## C4H12I4N2 (No. 2), 3 GPa
GW (G0W0 from r²SCAN) results
calculated smallest direct gap: 3.587 eV

## C6H6 (No. 61)
r²SCAN+rVV10 results
calculated smallest direct gap: 4.746 eV
experimental value: optical gap 4.7 eV (lowest singlet exciton)